## Mo2NaO8Tl3 (P-3m1)
DFT-r2SCAN results
formation enthalpy: -1.8 eV atom⁻¹

## LiMn4P3 (I-4m2)
r2SCAN+rVV10 results
theoretical energy band gap: 0.2 eV

## NiSnTh (F-43m)
DFT-r2SCAN results
net magnetic moment μ: 0.0 μB/atom

## Au2CdF8 (I4/m)
DD-r2SCANH with spin-orbit coupling results
bandgap difference (lowest direct − fundamental, DD-r2SCANH): 0.15 eV

## Ag2PbSe4Si (I222)
r2SCAN+rVV10 results
average volume per atom: 24 Å³ per atom

## Ag5Se3Tl (P4/nbm)
DFT-r2SCAN results
formation enthalpy: -0.2 eV atom⁻¹

## cubic Cu3N
DFT-HSE06 results
theoretical energy band gap: 0.9 eV
lab value: band gap = 1.75 eV

## AlH4I2Na3 (Cmcm)
DFT-PBE results
ρ: 2.10 g cm⁻³
E_hull (compound itself excluded from the hull): 46 meV atom⁻¹
cohesive energy E_c: 2.39 eV atom⁻¹

## FeNbO4 (P2/c)
r2SCAN+U results
theoretical energy band gap: 2.9 eV
lab value: optical gap = 2.04 eV (monoclinic, powder, diffuse reflectance)

## Fe11Si5 (Pm-3m)
DFT-r2SCAN results
remark: the magnetic order is undecided
largest atom-resolved magnetic moment: 2.81 μB
saturation magnetisation μ_0M_s: 1.09 T
magnitude of the spin polarization at the Fermi level: 39 %
energy of the lowest non-ferromagnetic order relative to the ferromagnetic state: 15 meV per magnetic atom

## O3Sb2 (P2_1/m)
r2SCAN+rVV10 results
theoretical E_g (direct): 3.40 eV
lab value: O3Sb2 (Pccn): optical gap = 3.32 eV (taking the transition as direct, at an unstated temperature, by diffuse reflectance, on a powder)

## AlBe2N4Nb (I-4)
DFT-r2SCAN results
net magnetic moment μ: 0.0 μB/atom

## Mg5O4Pd (R-3m)
DFT-PBE results
formation enthalpy: -2.2 eV atom⁻¹

## alpha-CrO4Sr2
DFT-r2SCAN results
net magnetic moment μ: 0.0 μB/atom

## IrBe5 (F-43m)
the RPA on formation and cohesion (on PBEsol's orbitals) results
E_f (RPA): -0.42 eV atom⁻¹

## Cr2FeLiO8 (P-4)
r2SCAN+U results
average volume per atom: 20 Å³ per atom

## YTi2VGe (P4/nmm)
DFT-PBE results
net magnetic moment μ: 0.1 μB/atom

## Ba2Cu2LaO7Tl (Pmm2)
DFT-r2SCAN results
theoretical energy band gap: 0.4 eV

## LiTe2Y (I4_1/amd)
DFT-HSE06 results
theoretical energy band gap: 1.6 eV

## La2LiO6Re (P2_1/c)
DFT-r2SCAN results
theoretical E_g (direct): 0.44 eV

## TiBeGe (Pnma)
DFT-r2SCAN results
average volume per atom: 13 Å³ per atom

## C4Ta3W (Pm-3m)
DFT-r2SCAN results
net magnetic moment μ: 0.0 μB/atom

## Al2Te3 (Cc)
DFT-HSE06 results
theoretical E_g (direct): 2.29 eV
ρ: 4.45 g cm⁻³
lab value: Al2Te3 (hexagonal, P63mc): band gap = 2.2 eV, density = 4.5 g/cm³

## NaCl-type CsI
DFT-PBE results
net magnetic moment μ: 0.0 μB/atom